DFT results

PET-OMat-S (machine-learned potential) gives a neutral Ir vacancy in IrNi5 in Amm2 (36-atom cell, Ni-rich) a ΔEf of 1.5 eV. r2SCAN gives a neutral H vacancy in H4MnO2Br2 in C2/m, no. 12 (36 atoms per supercell) (remark: not the ground state; doubtful) a computed max. energy gap near EF of 1.138 eV. r2SCAN gives AuCuNi5Ir in Immm, no. 71 (remark: doubtful) a total magnetic moment per atom of 0.5 μ_B/atom. PBEsol+U predicts that Ru substituting for Ti in Ruddlesden-Popper Sr2TiO4 in I4/mmm (1 in 5) has a computed max. energy gap near EF of 1.346 eV and a computed HOMO-LUMO gap of 0.075 eV. Measurements on undoped Sr2TiO4 (I4/mmm) find a band gap of 3.25 eV (powder, photoelectrochemical photocurrent spectrum). PBEsol gives the (100) surface of Ti7Nb3 in C2/m (13.0 Å film) a surface formation energy of 2.3 J m⁻². WC gives a Co-on-Ni substitution (site 3 of 3) in Ni7W in P-6m2, no. 187 (1 of 21 replaced) (remark: doubtful: it includes the strain energy of another functional's geometry) an energy of substitution of 0.2 eV. r2SCAN predicts that the (11-20) surface of YScAu2Ga2 in P-3m1 (4.4 Å film) has a mean nearest-neighbor separation of 2.752 angstrom, a film thickness t from the outermost nuclear positions of 2.644 angstrom and a minimum atomic pair distance r_min of 2.678 angstrom. PET-MAD-S 1.6 (machine-learned potential) predicts that Al4GaPAs4 in Imm2, no. 44 (remark: without LO-TO splitting) has a top zone-centre optical mode of 424 cm⁻¹. B1WC predicts that Mo substituting for Mg in bridgmanite (MgSiO3) in Pnma (1 in 8) has a computed max. energy gap near EF of 3.372 eV, a computed HOMO-LUMO gap of 3.372 eV, a cell spin magnetic moment of 2 μB and a maximum spin magnetic moment on a single atom of 1.728 μB. When undoped MgSiO3 (enstatite, Pbca) is measured, the band gap is 8.8 eV (300 K, normal-incidence specular reflectance). PBEsol predicts that the (11-20) surface of delafossite CuScO2 in R-3m, no. 166 (t_film = 6.4 Å) has an EA of 2.1 eV. LDA predicts that the (10-10) surface of wurtzite cadmium(II) telluride in P63mc, no. 186 (t_film = 15.8 Å) has an EA of 4.4 eV. As measured, CdTe (cubic, F-43m) has an electron affinity of 4.28 eV. r2SCAN predicts that a neutral Y vacancy (next to 3 Mg, 12 Ni and 1 Y) in Ni8Y3Mg in Cm, no. 8 (36 atoms per supercell) has a DOS near EF (about ±0.4 eV) of 0.850 states/eV per atom. PBEsol gives the (110) surface of CsCl-type CuBe (t_film = 3.8 Å) (remark: doubtful) a DOS near EF (about ±0.2 eV) of 0.453 states/eV per atom. HSEsol predicts that the (010) surface of SrMn2F6 in C2/m (4.1 Å film) (remark: not the ground state) has an ionization potential (IP) of 6.7 eV. MACE-MPA-0 (machine-learned potential) gives ZnAlNO in Pca21 a formation energy of -1.6 eV/atom. PBEsol gives Pt substituting for Ir in IrNi3 in P4/mmm (1 in 8) a DOS near EF (about ±0.4 eV) of 1.669 states/eV per atom, a spin polarization P close to the Fermi level of -19.00 %, a cell spin magnetic moment of 8.989 μB and a maximum spin magnetic moment on a single atom of 0.588 μB. PBEsol predicts that an Au-on-In substitution (4-fold site) in GaIn3Mg4Ba2 in C222, no. 21 (1 of 9 replaced) has a DOS near EF (about ±0.4 eV) of 0.594 states/eV per atom. PBEsol gives Zn2Ag2Ba in I4/mmm, no. 139 a DOS near EF (about ±0.2 eV) of 0.450 states/eV per atom, a G_Hill of 14.16 GPa, a Young's modulus E in the Hill approximation of 39.10 GPa, a C11 of 86.43 GPa, a C12 of 27.11 GPa and a C13 of 49.00 GPa. HISS predicts that Ga3In2NiY3 in P-62m, no. 189 has a computed VBM–CBM gap of 0.0 eV. PBEsol predicts that ZrAuInTe3 in Cmcm, no. 63 has a θD from elastic constants of 174.2 K. PBEsol predicts that a neutral C vacancy (next to 2 Hf and 4 Ti) in Ti4HfC5 in C2/m, no. 12 (30 atoms per supercell, pure elements as reference) has a ΔEf of 0.8 eV. HSE12 gives Sn substituting for Al (site 2 of 7) in Hf5Al11 in P4mm (1 in 22) a DOS near EF (about ±0.4 eV) of 0.268 states/eV per atom. r2SCAN predicts that the (11-20) surface of Sn4GeTe5 in R-3m, no. 166 (t_film = 4.4 Å) (remark: doubtful: it includes the strain energy of another functional's geometry) has a surface formation energy of 0.2 J m⁻². HSE06+D3 gives a sheet of astatine (At) in Cmce, no. 64 (2 monolayers) an ionization potential (IP) of 6.1 eV. r²SCAN+SOC gives the (110) surface of MoWGe4 in P4/mmm, no. 123 (t_film = 7.0 Å) (remark: doubtful: it includes the strain energy of another functional's geometry) a surface formation energy of 1.8 J m⁻². GW (G₀W₀@r²SCAN) gives a Te-on-In substitution in wurtzite indium(III) phosphide (1 of 24 replaced) a computed max. energy gap near EF of 0.681 eV and a computed HOMO-LUMO gap of 0.681 eV. Experiment gives InP (P63mc) a band gap of 1.42 eV (nanostructure, 300 K, photoluminescence). vdW-DF2 gives the (11-20) surface of In2Cd2O5 in R3m, no. 160 (t_film = 5.3 Å) (remark: doubtful: it includes the strain energy of another functional's geometry) a surface formation energy of 0.9 J m⁻². PBEsol gives MoTi2Zr2C4 in Cm, no. 8 a DOS near EF (about ±0.4 eV) of 0.448 states/eV per atom and a mixing enthalpy with respect to I4/m Ti4MoC4 and I4/m Zr4MoC4 of 55.98 meV per atom. LDA gives a sheet of Ga4In2Te3S3 (remark: doubtful) an EA of 4.5 eV. PBEsol predicts that Al4RhCoIr in Amm2, no. 38 has a cell volume per atom of 14 Å3/atom. PET-MAD-S 1.6 (machine-learned potential) predicts that Ga substituting for Pb (next to 1 S and 5 Te) in Pb6STe5 in P-1 (1 in 12) has an energy of substitution of 0.7 eV. PET-OMAD-S (machine-learned potential) gives the (110) surface of Ca2Ag in Pnma (7.1 Å film) a surface formation energy of 0.6 J m⁻².